DFT results

Within PET-MAD-S 1.6 (machine-learned potential), Cs2 Pb1 Sb2 Sn1 (Pm, no. 6) is found to have a volume of 42.5 Å³/atom.
Within PET-MAD-S 1.6 (machine-learned potential), Y2PBi (P4/nmm) is found to have a volume of 30.5 Å³/atom.
Al1 As1 O8 Sb1 Y1 (I-4m2, no. 119) was studied in PBEsol, where its mean electron mass equals 0.35 m_e.
Within r2SCAN, Zr3VIn2C2 (P3m1) is found to have a resistivity from phonons at 300 K (in the basal plane) of 22.04 μΩ cm, a resistivity from phonons at 300 K (along c) of 81.00 μΩ cm, an electron-phonon coupling constant λ of 0.236 and an electrons' mean free path at 300 K of 12.00 nm.
Within r2SCAN, Si2 Ta2 Ti1 Zr1 (I4mm, no. 107) is found to have a calculated band gap of 0.00 eV.
Within rSCAN, Al1 Si1 Sr1 (I41md, no. 109) is found to have a calculated band gap of 0.00 eV. In the lab, Al1 Si1 Sr1 (phase not stated) shows a band gap of 0 eV (a metal, no gap).
In2AlGaS4 (I-42m) was studied in PBEsol, where its lowest optical phonon at the zone centre (negative if imaginary) equals -56.07 cm⁻¹.
Within HSE06, Cl6 Mg1 Sr1 Tl2 (R-3, no. 148) is found to have an elastic constant C33 of 32.81 GPa, an elastic constant C44 of 9.56 GPa, a Poisson's ratio (Hill average) of 0.340, a longitudinal speed of sound in a polycrystal of 2.946 km/s, a transverse speed of sound in a polycrystal of 1.451 km/s and an elastic Debye temperature of 157.1 K.
Ag2 Be1 Se2 Sn1 Te2 (C2, no. 5) was studied in r2SCAN, where its volume equals 27.4 Å³/atom.
Within PBEsol, Ge1 Ir1 Pd1 Si1 (Pmn21, no. 31) is found to have a bulk modulus of 190 GPa.
Within HSE06, As1 Ca2 Li2 P1 (P-4m2, no. 115) is found to have a calculated band gap of 2.43 eV.
Within HSE06, As1 In3 N1 Sb1 (P3m1, no. 156) (-0.5% uniaxial strain along [1-100]) is found to have a density of states within about 0.2 eV of the Fermi level of 0.136 states/eV per atom.
F5 Ga1 In2 (I4mm, no. 107) (+2% uniaxial strain along [110], other dimensions held) was studied in DD-RSH-CAM, where its calculated smallest direct gap equals 4.834 eV.
As1 Au1 C2 Ta4 (P-6m2, no. 187) was studied in HSE06, where its volume equals 14.4 Å³/atom.
Within HSE06, In2 N5 Sc2 Y1 (Cm, no. 8) (+1.5% biaxial strain in the (001) plane) is found to have a calculated smallest direct gap of 2.415 eV.
Pb1 Sb2 Te4 (R-3m, no. 166) was studied in r2SCAN+rVV10 (remark: without LO-TO splitting), where its top optical phonon equals 167 cm-1.
O6 Os1 Rb2 Sr1 (Fm-3m, no. 225) was studied in HSE06, where its calculated smallest direct gap equals 2.136 eV.
Within GFN1-xTB (tight binding), fcc Pt is found to have a volume of 17.3 Å³/atom. In experiments on it, the volume is 15.09 Å³/atom (diffraction).
Within LMBJ, Rb1 S1 Se1 Y1 (R3m, no. 160) is found to have a hole mass (harmonic mean over directions) of 0.726 m_e.
ScTlSnBr6 (P312) (+1.5% uniaxial strain along [1-100], other dimensions held) was studied in SCAN0, where its calculated smallest direct gap equals 4.626 eV.
Cu3 Ti1 (Pm-3m, no. 221) was studied in r2SCAN+rVV10, where its net moment equals 0.39 μB/atom.
Ti3Pt3Sn2Si (P3m1) was studied in MS2 (remark: doubtful: it includes the strain energy of another functional's geometry), where its energy of formation equals -0.86 eV/atom.
O4 Sb1 Sc1 (P2/c, no. 13) was studied in TPSS, where its calculated band gap equals 3.12 eV.
Within r2SCAN, Al5 As4 Sb1 (I-4, no. 82) (-0.8% uniaxial strain along [001]) is found to have a volume of 24.0 Å³/atom.